formula; symmetry; system; theory; remark; result; expt.
ordered Mg0.75Zn0.25O; No. 215; -; GGA-PBEsol; -; theoretical bandgap energy 2.7 eV; -
ordered In0.5Ga0.5S; No. 160; +1% strain along [0001], no Poisson relaxation; DFT-LDA; -; theoretical bandgap energy 1.0 eV; -
B8 AlAs; -; -2.4% (0001) biaxial strain; r2SCAN-L; -; "D(E) averaged from about 0.2 eV below to about 0.2 eV above EF 0.223 states/eV per atom; Fermi-surface average of vF 5.749 10⁵ m/s; average of the two in-plane principal stresses (tension taken as positive) -3.749 GPa"; -
SrAg6F8; No. 148; +3% strain along [1-100], no Poisson relaxation; DFT-LDA; -; theoretical bandgap energy 0.6 eV; -
CaCdOS; P63mc; -; SG4; -; volume 19 Å3/atom; -
Ag2CdPbTe4; No. 121; -; GGA-PBEsol; without LO-TO splitting; ω_max(Γ) 147 1/cm; -
Ga2Al3P2Bi3; No. 160; -; PBEsol0; -; theoretical bandgap energy 0.6 eV; -
LaNiBi2; No. 129; -; HSE06 hybrid DFT; -; D(E) averaged from about 0.2 eV below to about 0.2 eV above EF 0.464 states/eV per atom; -
alpha-Ta2C; P-3m1; -; DFT-LDA; -; D(E) averaged from about 0.2 eV below to about 0.2 eV above EF 0.245 states/eV per atom; -
ordered Cs0.5Na0.5MgAs; No. 99; -; PBEsol+D3(BJ); -; volume 26 Å3/atom; -
Mg2GeO4; No. 74; -; PET-OMat-S (machine-learned potential); -; bulk modulus B 143 GPa; Mg2GeO4 (Pnma): bulk modulus 124.6 GPa (powder, synchrotron XRD in a diamond-anvil cell)
Cd3ZnSe4; R3m; at 1 GPa; HSE06 hybrid DFT; -; lowest optical phonon frequency at Γ (imaginary shown as negative) 29.40 1/cm; -